r²SCAN+rVV10 gives Y2Se3 in R-3m a calculated energy band gap of 1.91 eV.
PET-OMat-S (machine-learned potential) predicts that monoclinic AlN8Sc3Y4 in P2/m has a lowest zone-center optical phonon frequency (negative if imaginary) of -53.75 cm⁻¹.
PBE gives cubic FeIrMn6N2 in Fm-3m a heat of formation of -0.14 eV per atom.
PBEsol gives cubic C3NNb4 in Pm-3m a volume per atom of 10.9 Å^3/atom.
GFN1-xTB (tight binding) predicts that zinc-blende BP in F-43m has a volume per atom of 12.0 Å^3/atom. In experiments on it, the volume is 11.68 Å³/atom (diffraction).
LAK predicts that an isolated sheet of BiSb3Te6 has an E_vac − E_CBM of 3.97 eV.
HSE06 predicts that a sheet of Co2Cl3Br3 has a calculated smallest direct gap of 2.959 eV.
revPBE predicts that an isolated sheet of CdI4Zn has a calculated smallest direct gap of 2.362 eV.
TASK predicts that orthorhombic Ga4InP5 in Imm2 (remark: doubtful) has an electron band mass of 0.23 m_e.
rVV10 predicts that rhombohedral B2GaN3 in R32 has an electron band mass of 0.57 m_e.
RPBE gives orthorhombic HfO6Sr2Zr in Amm2 a calculated energy band gap of 3.76 eV.
GFN1-xTB (tight binding) gives monoclinic AlGa3In2P6 in Cm an arithmetic mean of the Voigt and Reuss shear moduli of 34.70 GPa, a polycrystalline Young's modulus (Hill) of 89.57 GPa, a Hill-averaged Poisson ratio of 0.291, an empirically estimated Vickers hardness of 5.239 GPa, a polycrystalline longitudinal elastic wave velocity vl of 5.507 km/s and an aggregate shear-wave velocity VS of 2.991 km/s.
PET-OMat-S (machine-learned potential) gives hexagonal Co3Cu in P-6m2 (remark: without LO-TO splitting) a highest optical phonon frequency at Γ of 277 cm⁻¹.
r2SCAN predicts that tetragonal Cr2N2VW in P4mm (remark: doubtful) has a density of states N(E) averaged over approximately EF ± 0.2 eV of 0.434 states/eV per atom.
GFN1-xTB (tight binding) predicts that trigonal Al3AsP2 in P3m1 (+0.75% biaxial strain in the (10-10) plane) has a strain energy of 0.972 meV atom⁻¹ and an average in-plane stress (tensile positive) of 0.954 GPa.
LDA gives hexagonal Laves phase Fe2Nb (-3% biaxial strain in the (0001) plane) (remark: doubtful) a density of states N(E) averaged over approximately EF ± 0.4 eV of 1.280 states/eV per atom, a spin polarisation in the vicinity of the Fermi level of 5.36 % and a maximum local spin moment of 0.571 μB.